NdCl3·6H2O (P2/c): theory against experiment

Volume
- lab: 11.48 Å³/atom (100 K, diffraction)
- calculated, r²SCAN+rVV10: 11.19 Å³/atom

Formation energy
- lab: -2874.2 kJ/mol for NdCl3(H2O)6, or -1.354 eV/atom (formation enthalpy, 298.15 K, solution calorimetry)
- calculated, r²SCAN+rVV10: -1.408 eV/atom

Density
- lab: 2.282 g/cm³ (monoclinic)
- lab: 2.3 g/cm³ (298 K)
- lab: 2.28 g/cm³
- lab: 2.331 g/cm³ (X-ray density)
- calculated, r²SCAN+rVV10: 2.42 g/cm³